Simulation summary

Formula & Symmetry & System & Theory & Remark & Result & experimental value \\
\hline
nickel manganese oxide (Ni5MnO6) & P-3m1, trigonal & - & r2SCAN+U & - & largest local moment 4.18 μB; saturation magnetization 0.00 T; energy of the lowest non-ferromagnetic order relative to the ferromagnetic state -106 meV per magnetic atom & - \\
Li2CrO3 & C2/m & - & r2SCAN+U & - & formation energy from the elements -2.2 eV atom⁻¹ & - \\
K4AgF5 & Immm & - & HSE & - & net spin moment 0.0 μ_B/atom & - \\
cesium silver fluoride (Cs2Ag2F9) & P422, tetragonal & - & r²SCAN & - & net spin moment 0.0 μ_B/atom & - \\
Li2Pb2CuB4O10 & C2/c, monoclinic & - & r²SCAN & the magnetic order is undecided & largest local moment 0.68 μB; saturation magnetization 0.00 T; energy of the lowest non-ferromagnetic order relative to the ferromagnetic state 0.0 meV per magnetic atom & - \\
PaPtGe & P3m1 & - & r²SCAN & - & net spin moment 0.0 μ_B/atom & - \\
lithium nickel sulfide (Li2NiS2) & P-3m1, trigonal & - & HSE & - & computed energy gap 3.0 eV & - \\
intermetallic TaNbTc2 & Fm-3m, cubic & - & r²SCAN & - & formation energy from the elements -0.5 eV atom⁻¹ & - \\
manganese bromide (MnBr2) & Pn-3m, cubic & - & r2SCAN+U+rVV10 fit to orders, Monte Carlo & - & antiferromagnetic ordering temperature T_N by total-energy mapping 86 K & MnBr2 (P-3m1): Néel temperature = 2.3 K (roughly, to an incommensurate phase) \\
chromium cobalt boride (Cr2CoB2) & Immm, orthorhombic & - & r²SCAN & - & formation energy from the elements -0.3 eV atom⁻¹ & - \\
NaO3 & Imm2 & - & r²SCAN & - & theoretical density 2.26 g/cm3; ΔE vs. competing phases 32 meV per atom; energy of cohesion 3.02 eV atom⁻¹ & - \\
Nd2Th2Si3S & P4/mmm, tetragonal & - & r2SCAN+rVV10 & - & theoretical density 6.78 g/cm3; ΔE vs. competing phases 36 meV per atom; DOS at EF 0.29 per eV per atom & - \\
TcClF3 & P-4n2, tetragonal & - & r²SCAN & - & formation energy from the elements -2.0 eV atom⁻¹ & - \\
K2SnBr6 & P21/c & - & r²SCAN & - & net spin moment 0.0 μ_B/atom & - \\
LaPtIn2 & Cmcm & - & r²SCAN & - & incompressibility 85 GPa & - \\
intermetallic Tm3Mg4Ag2 & P-62m, hexagonal & - & GGA-PBE & - & theoretical density 6.35 g/cm3; DOS at EF 0.83 per eV per atom & - \\
SbNH3Cl5 & P1, triclinic & - & optB86b-vdW & - & formation energy from the elements -0.7 eV atom⁻¹ & - \\
lanthanum iron boride (LaFe12B6) & R-3m, rhombohedral & - & r²SCAN & - & net spin moment 1.4 μ_B/atom & - \\
hafnium phosphide (Hf3P2) & Pnma, orthorhombic & - & r²SCAN & - & volume 18 Å³ per atom & volume = 17.84 Å³/atom (293 K, diffraction) \\
TiHCl2 & C2/c & - & r2SCAN+U+rVV10 & - & theoretical density 2.57 g/cm3; ΔE vs. competing phases 157 meV per atom & - \\
intermetallic LaMgAgZn & F-43m, cubic & - & r²SCAN & - & formation energy from the elements -0.3 eV atom⁻¹ & - \\
double perovskite Cs2BiCuCl6 & Fm-3m & - & HSEsol & - & formation energy from the elements -1.5 eV atom⁻¹ & - \\
lead molybdenum oxide (Pb2MoO5) & C2/m, monoclinic & no spin & GGA-PBE & - & theoretical density 6.57 g/cm3; energy of cohesion 5.15 eV atom⁻¹ & Pb2MoO5 (C2/m): density = 7.1 g/cm³ (single crystal) \\
intermetallic PaIrIn & Pnma, orthorhombic & no spin & r²SCAN & - & modulus of elasticity in shear 28 GPa; elastic modulus 77 GPa & - \\
potassium zinc antimonide (KZnSb) & P6_3/mmc, hexagonal & - & GGA-PBE & - & ΔE vs. competing phases -93 meV per atom & - \\
francium lanthanum sulfide (FrLaS2) & R-3m, rhombohedral & - & r2SCAN+rVV10 & - & net spin moment 0.0 μ_B/atom & - \\
SrHf(BO3)2 & R-3c, rhombohedral & - & r²SCAN & - & r2SCAN-calculated ε_inf 3.12 & - \\
scandium palladium telluride (Sc2PdTe) & Fm-3m, cubic & - & GGA-PBE & - & theoretical density 6.47 g/cm3; ΔE vs. competing phases 343 meV per atom; energy of cohesion 4.28 eV atom⁻¹; DOS at EF 0.97 per eV per atom & - \\
lithium manganese titanium oxide (LiMnTiO4) & C2/c, monoclinic & - & GGA-PBE & - & computed energy gap 0.6 eV & - \\
Ba2TbSbO6 & Fm-3m, cubic & - & HSE & 4f levels left out & computed Eg^dir 5.76 eV & - \\
WCoP & Pnma & - & r²SCAN & - & theoretical density 12.68 g/cm3; ΔE vs. competing phases 3 meV per atom; energy of cohesion 5.73 eV atom⁻¹; DOS at EF 0.37 per eV per atom & - \\
RbNaIn2Te4 & I422 & temperature: 300, doping: 20 & r2SCAN's bands with HSE06's correction to the gap (with spin-orbit coupling) & - & computed signed energy gap Eg including SOC (negative for overlapping bands) 1.52 eV & - \\